First-principles data

crystal, space group, system, functional, calculated electronic band gap [eV], measured
Se4I4BrCl3, P1, -, r2SCANh, 1.63, -
W2Ru3Ag3, Amm2, on the lattice of W2Ru3Ir3, HSE06, 0.00, -
zinc-blende SiGe, F-43m, +1.2% biaxial strain in the (110) plane, r2SCAN, 0.68, "Si0.5Ge0.5 (alloy, amorphous): optical gap = 1.43 eV (film, hydrogenated a-Si,Ge:H, about 50 at.% Ge, magnetron sputtered, Tauc plot)"
Ag3Cs2H5, C2/m, at the lattice parameters of Cs2Na3H5, HSE06, 1.74, -
Pt3GeSi2, Cm, -, r2SCAN+rVV10, 0.00, -
KAsF4, C2, -, GW (G0W0@r2SCAN), 8.42, -
1T-TiS2, -, "+1.2% shear, axes [1-100] and [11-20]", GFN1-xTB (tight binding), 0.00, "TiS2 (P-3m1): band gap = 0.3 eV (give or take 0.1, an indirect gap, at an unstated temperature, by angle-resolved photoemission, on a nearly stoichiometric sample)"
ordered Ga0.5Al0.5N, Pmmn, at 2 GPa, r2SCAN+D3(BJ), 2.83, -
ZnMg6O7, R-3m, at 4 GPa, HSE06, 5.58, -
OsHBr6, C2/m, at 2 GPa, TASK, 0.76, -
ordered ZnS0.2Te0.8, I-4, -, LDA, 1.38, -
Ir2Cu2Ni, C2/m, -, HSE03, 0.00, -